Within PET-OMat-S (machine-learned potential), Pt3Mg3ZnSn [Pmm2] is found to have a V/N of 17.2 Å³/atom.

PbGeTi2O6 [P4/mmm] was studied in PBE (remark: doubtful: it includes the strain energy of another functional's geometry), where its formation energy from the elements equals -2.10 eV atom⁻¹.

ScGaB2N4 [#111] was studied in PBE, where its computed VBM–CBM gap equals 2.32 eV.

Al3GaH12 [R-3m] was studied in r2SCAN, where its formation energy from the elements equals 0.02 eV atom⁻¹.

Within non-SCC DFTB (tight binding), high cristobalite (silicon dioxide) (-1% (111) biaxial strain) (remark: without LO-TO splitting) is found to have a highest optical phonon frequency at Γ of 1301 cm⁻¹. Measurements on unstrained SiO2 (P42/mnm) find a highest zone-centre phonon of 966.2 cm⁻¹ (Raman).

Within PBEsol, SnAsGe2 [#25] (at 8 GPa) is found to have a length of lattice vector a of 5.212 angstrom, a b-axis length of 5.229 angstrom, a cell length c of 2.799 angstrom, a ρ of 7.377 g cm⁻³, an average nearest-neighbour interatomic distance of 2.680 angstrom and a minimum distance from Ge to its nearest neighbors of 2.656 angstrom.

Within PET-OMat-S (machine-learned potential), MnFe2Ni9 [#123] (-0.8% (001) biaxial strain) is found to have a V/N of 11.0 Å³/atom.

Sn3C2Ge [#156] was studied in PBE, where its V/N equals 21.1 Å³/atom.

Sc4InN5 [#12] was studied in SevenNet-l3i5+D3(BJ) (machine-learned potential), where its Hill shear modulus equals 124.1 GPa, its VRH-averaged elastic modulus E equals 309.2 GPa, its Poisson's ratio (Voigt–Reuss–Hill average) equals 0.246, its aggregate compressional wave velocity VP equals 8.369 km s⁻¹, its shear sound speed (polycrystalline) equals 4.859 km s⁻¹ and its Debye temperature from elastic constants equals 710.7 K.

Within PET-OMAD-S (machine-learned potential), lutetium orthoniobate [#115] (remark: without LO-TO splitting) is found to have a highest optical phonon frequency at Γ of 592 cm⁻¹.

Pd3Nb2Se8 [#55] was studied in r2SCAN, where its length of lattice vector a equals 10.99 angstrom, its b-axis length equals 15.38 angstrom, its cell length c equals 3.593 angstrom, its ρ equals 6.215 g cm⁻³ and its average nearest-neighbour interatomic distance equals 2.479 angstrom.

Within PET-MAD-S 1.6 (machine-learned potential), AgPd6AuSn4 [#164] is found to have a min. optical phonon freq. at Γ (imag. as negative) of 27.32 cm⁻¹.

Within PW91, 6H-SiC [P63mc] (started as P63mc (form 2)) is found to have a computed VBM–CBM gap of 2.05 eV. When it is measured, the band gap is 2.86 eV (6H, 298 K, indirect).

Within HSE06@PBE, WMoS2Se2 [P-6m2] (-3% biaxial strain in the (0001) plane) is found to have a computed VBM–CBM gap of 1.34 eV. When WMoS2Se2 (alloy, P63/mmc) is measured, the optical gap is 1.74 eV (nanostructure, UV-Vis absorbance).

molybdenum mononitride [#194] was studied in revPBE, where its DOS within ~0.2 eV of EF equals 0.376 states/eV per atom.

Within PET-OMAD-S (machine-learned potential), nickel disilicide [#225] (-0.8% uniaxial strain parallel to [001]) is found to have a V/N of 13.1 Å³/atom. Experiment gives unstrained NiSi2 (Fm-3m) a volume of 13.17 Å³/atom (diffraction).